DFT results

crystal	symmetry	system	theory	remark	result	measured
indium triiodide	-	2D slab	DFT-PBEsol	-	calculated bandgap 1.83 eV	-
WC-type VN	P-6m2	-	CHGNet 0.3.0 (machine-learned potential)	-	V/N 8.6 Å³/atom	VN (Fm-3m): volume = 8.82 Å³/atom (293 K, diffraction)
iron dichloride	-	2D slab, at the lattice parameters of FeBr2	WC	-	N(E) within ~0.2 eV of E_F 1.125 states/eV per atom; spin polarisation near the Fermi level -100 %; maximum site-projected spin moment 3.518 Bohr magnetons	-
Pt6Nb7	R-3m	-	SevenNet-0 (machine-learned potential)	-	softest optical mode frequency at q = 0 (negative if unstable) 32.53 cm^-1	-
Ga3In3As5Sb	Pm	+0.75% [001]/[010] shear strain	DFT-PBE	-	strain energy E_s 0.111 meV/atom; shearing stress (τ) 0.179 GPa	-
SnSi4C5	P3m1	(0001) plane strained biaxially by +0.8%	PET-OMAD-S (machine-learned potential)	-	softest optical mode frequency at q = 0 (negative if unstable) 99.24 cm^-1	-
HfNbCN	R3m	-	DFT-PBEsol	-	N(E) within ~0.2 eV of E_F 0.326 states/eV per atom; Fermi velocity averaged over the Fermi surface 6.796 10⁵ m/s	-
AlInPAs	Pmm2	-	HSE06@PBE	-	calculated bandgap 1.48 eV	-
Zr2LaNaO6	Fm-3m	-	DFT-PBEsol	doubtful: it includes the strain energy of another functional's geometry	E_form -3.19 eV/atom	-
Nb2TaP3	Amm2	-	DFT-PBE	-	V/N 16.0 Å³/atom	-
NiPtCo6	P-6m2	-	DFT (LDA)	doubtful: it includes the strain energy of another functional's geometry	E_form -0.02 eV/atom	-
indium(II) selenide	-	2D slab, under an in-plane biaxial strain of +1%	DFT-PBE	without LO-TO splitting	ω_max(Γ) 212 cm^-1	-